Computed values

tetragonal Al4PAsSb2 (space group I-42m)
functional: SCAN
directionally averaged hole effective mass (harmonic mean): 0.249 mₑ

Ti2AlC MAX phase (space group P6_3/mmc), under uniaxial strain of -2% in the [1-100] direction
functional: r2SCAN
mean lateral strain ε_lat: 0.344 %

Ta2W3Al2 (space group R-3m)
functional: PBEsol
ΔHf: 0.01 eV per atom

cubic Kr (space group Fm-3m), P = 8 GPa
functional: r²SCAN+D4
average volume per atom: 28.6 Å^3/atom

monoclinic C8H4N2 (space group P2_1/c), P = 1.5 GPa
functional: rVV10
average volume per atom: 10.0 Å^3/atom
lab value: C8H4N2 (P21/c) at ambient pressure: volume 11.77 Å³/atom (293 K, diffraction)

tetragonal FeCo5Ga2 (space group I4/mmm), under uniaxial strain of +1% in the [100] direction
functional: SevenNet-0 (machine-learned potential)
average volume per atom: 11.7 Å^3/atom

MgSn2Sb2 (space group R-3m), on the lattice of MgSn2As2
functional: HSE06
computed E_gap: 0.00 eV

MgHg2S3 (space group Cc), -1.2% uniaxial strain along [010]
functional: CAM-B3LYP
computed direct gap Eg,dir: 4.206 eV

HfWO4 (space group P4/nmm), -1% biaxial strain in the (001) plane
functional: r2SCAN
average volume per atom: 10.1 Å^3/atom

tetragonal BaNa4Y4 (space group I4/mmm)
functional: HSE06
computed E_gap: 0.00 eV

rhombohedral Ga4Al3P3Sb4 (space group R3m)
functional: r2SCAN
lattice parameter a: 4.147 Å
unit-cell parameter c: 71.21 Å
mass per unit volume: 4.413 g/cm³
average nearest-neighbor distance: 2.474 Å
smallest first-neighbour distance of antimony: 2.586 Å
longest center-to-vertex distance in the Sb coordination polyhedron: 2.673 Å

trigonal Bi2Te3 (space group P-3m1), (0001)-plane biaxial strain: +1%
functional: GFN1-xTB (tight binding)
average volume per atom: 30.4 Å^3/atom
lab value: unstrained Bi2Te3 (R-3m): volume 33.87 Å³/atom (diffraction)